First-principles data

Compound; Symmetry; System; Functional; Remark; Result; experiment
hexagonal diamond (C); -; -; PBEsol; -; calculated band gap 3.12 eV; C (diamond II, Fd-3m): band gap 5.47 eV
NiAs-type CrSb; P63/mmc; +2% uniaxial strain along [11-20], other dimensions held; LDA; -; "density of states within about 0.2 eV of the Fermi level 0.582 states/eV per atom; mean Fermi velocity 4.524 10⁵ m/s; spin polarisation near the Fermi level 31.79 %; largest spin moment on one atom 3.038 μB"; unstrained CrSb (hexagonal, P63/mmc): ordered moment 2.7 μB (for Cr, neutron diffraction)
LiFeC₂O₆; #155; under uniaxial strain of -1.5% in the [0001] direction; PBE+U; -; calculated band gap 1.64 eV; -
Zr₃S (zirconium sulfide); #182; -; PBE; -; volume 21.8 Å³/atom; -
Gd₂Tl₁₅Ge₂ (gadolinium thallium germanide); #166; -; PBE+U; -; "lattice constant a 10.99 Å; lattice constant c 17.86 Å"; -
WHfTe4; P3m1; -; rev-vdW-DF2; -; "lattice constant a 3.748 Å; lattice constant c 13.69 Å; density 8.700 g/cm³; mean distance to the nearest neighbour 2.813 Å; shortest distance from Te to its first shell of neighbours 2.773 Å; longest distance from Te to its first shell of neighbours 2.856 Å"; -
rhombohedral RbGeI3; R3m; -1.5% biaxial strain in the (10-10) plane; PBEsol; doubtful: the k-mesh, or the interpolation on it, may be too coarse; "mean distance to the nearest neighbour 3.113 Å; shortest distance from I to its first shell of neighbours 2.876 Å; longest distance from I to its first shell of neighbours 2.913 Å"; -
tetragonal CuI; -; -; GW (G0W0 from PBE); -; calculated smallest direct gap 2.299 eV; CuI (zincblende, F-43m): band gap 3.1 eV
CeYLu2O6; R32; -; MACE-MPA-0 (machine-learned potential); -; lowest optical phonon at the zone centre (negative if imaginary) -178.2 cm⁻¹; -
PbGe₂ (lead germanide); #187; -; AM05; -; density of states within about 0.4 eV of the Fermi level 0.222 states/eV per atom; -
ZrTiSn₂S₈ (zirconium titanium tin sulfide); #10; -; vdW-DF-cx; -; density of states within about 0.4 eV of the Fermi level 0.182 states/eV per atom; -
SrPbHf2O6; Pmm2; +3% biaxial strain in the (001) plane; MACE-MPA-0 (machine-learned potential); -; "energy relative to the unstrained cell 23.11 meV/atom; mean in-plane stress, positive in tension 8.246 GPa"; -
intermetallic WMoCuAl₅; #123; (001) plane strained biaxially by -1.6%; PBE; doubtful; "density of states within about 0.2 eV of the Fermi level 0.128 states/eV per atom; mean in-plane stress, positive in tension -6.328 GPa"; -
AlB2-type ThNi₂; -; -; rVV10; -; volume 18.8 Å³/atom; volume 17.47 Å³/atom (diffraction)
Ge8SiC; Imm2; -; GFN1-xTB (tight binding); -; volume 21.6 Å³/atom; -
GeSiAs₂Cl₂; #5; (001)-plane biaxial strain: +2.25%, cell clamped out of plane; HSE06@PBE; -; calculated band gap 1.56 eV; -